crystal & space group & expt. & theory & result \\
\hline
GaAuTe$_2$ & I$\bar{4}$2d, #122 & - & HSE06 with spin-orbit coupling & band gap with spin-orbit coupling in HSE06 0.13 eV; spin splitting at the valence edge in HSE06 2 meV; Rashba coefficient of the valence edge in HSE06 0.50 eV Å; share of the valence edge's spins on one axis in HSE06 51 %; overall share of the valence edge's spins on one axis in HSE06 51 %; spin splitting at the conduction edge in HSE06 16 meV \\
CuLi$_3$O$_2$ & Ibam, #72 & - & HSE06 with spin-orbit coupling & band gap with spin-orbit coupling in HSE06 3.11 eV; spin splitting at the valence edge in HSE06 0.000 meV; Rashba coefficient of the valence edge in HSE06 0.00 eV Å; spin splitting at the conduction edge in HSE06 0.000 meV; Rashba coefficient of the conduction edge in HSE06 0.00 eV Å; valley splitting of the valence edge in HSE06 0.000 meV \\
Li4WO5 & I4 & Li4WO5 (P-1): optical gap = 4.12 eV (powder, absorption onset in UV-Vis diffuse reflectance) & HSE06 with spin-orbit coupling & band gap with spin-orbit coupling in HSE06 4.81 eV; spin splitting at the valence edge in HSE06 4 meV; spin splitting at the conduction edge in HSE06 7 meV; Rashba coefficient of the conduction edge in HSE06 0.08 eV Å; share of the conduction edge's spins on one axis in HSE06 86 %; overall share of the conduction edge's spins on one axis in HSE06 45 % \\
ordered SnPSe$_{0.5}$S$_{2.5}$ & Pc, #7 & - & HSE06 with spin-orbit coupling & band gap with spin-orbit coupling in HSE06 2.60 eV; spin splitting at the valence edge in HSE06 47 meV; spin splitting at the conduction edge in HSE06 32 meV; valley splitting of the valence edge in HSE06 0.000 meV; excess of the least direct gap over the band gap with spin-orbit coupling in HSE06 0.11 eV \\
LiZn2AlS4 & I-42m & - & HSE06 with spin-orbit coupling & band gap with spin-orbit coupling in HSE06 4.10 eV; split-off energy of the valence edge in HSE06 0.085 eV; spin splitting at the valence edge in HSE06 0.000 meV; Rashba coefficient of the valence edge in HSE06 0.03 eV Å; spin splitting at the conduction edge in HSE06 0.000 meV; Rashba coefficient of the conduction edge in HSE06 0.00 eV Å \\